r²SCAN gives a neutral Ti antisite on the Ta site (TiTa) in Al<sub>6</sub>TaTi (Cmmm) (32-atom host supercell) a density of states N(E) averaged over approximately E<sub>F</sub> ± 0.4 eV of 0.327 states/eV per atom.
GGA-PBEsol predicts that Co substituting for Na (5-fold site) in NaBiTeSe (P3m1) (1 in 8) has a total magnetic moment per cell of 2 Bohr magnetons and a highest spin magnetic moment among all atomic sites of 2.084 Bohr magnetons.
r²SCAN gives yttrium monoaluminate (Imma) a unit cell dimension a of 5.202 Å, a unit-cell parameter b of 7.412 Å, a c-axis lattice parameter of 5.243 Å, a volumetric mass density of 5.385 g/cc, an average nearest-neighbor distance ⟨d<sub>NN</sub>⟩ of 1.956 Å and a mean bond length at the Y site for 5-fold coordination of 2.319 Å. Measurements on YAlO3 (orthorhombic perovskite, Pnma) find a density of 5.35 g/cm³.
GGA-PBEsol gives MnRbTe<sub>2</sub> (I-4m2) a ΔE<sub>f</sub> of -0.37 eV per atom.
DFT-LDA gives Bi substituting for Pb in 2H-PbI2 (P-3m1) (under -0.75% of biaxial strain in the (0001) plane, 1 in 9) (remark: doubtful: it includes the strain energy of another functional's geometry) a substitutional energy of 1.65 eV.
r²SCAN+D3(BJ) gives 2H-niobium(IV) sulfide a unit cell dimension a of 3.334 Å, a c-axis lattice parameter of 12.21 Å, a volumetric mass density of 4.437 g/cc, an average nearest-neighbor distance ⟨d<sub>NN</sub>⟩ of 2.472 Å and an average layer spacing d<sub>avg</sub> of 6.105 Å. Experimentally, it has a = 3.33, c = 11.95 Å (X-ray diffraction) and a density of 4.41 g/cm³ (hexagonal).
r²SCAN+D4 predicts that CuPt-ordered As<sub>2</sub>GaIn (11-20) (R3m) (8.3 Å thick film) has a CBM depth below vacuum of 3.83 eV.
optB88-vdW predicts that D0a Ni<sub>3</sub>Ta (100) (6.4 Å thick film) has a density of states N(E) averaged over approximately E<sub>F</sub> ± 0.2 eV of 0.455 states/eV per atom.